DFT-PBEsol run on quadruple perovskite Cs4CdBi2Cl12 finished: E_form = -1.6 eV/atom
r2SCAN+D3(BJ) run on SiO2 [P-3m1] finished: computed minimum direct band gap = 7.480 eV; vs experiment: SiO2 (P42/mnm): optical gap 8.75 eV (single crystal, 290 K, optical absorption threshold)
DFT (r2SCAN) run on fergusonite YNbO4 finished: directional harmonic mean hole mass ⟨1/m_h*⟩⁻¹ = 1.817 m₀
MVS run on MgMnSi [P4/nmm] finished: computed band gap = 0.0 eV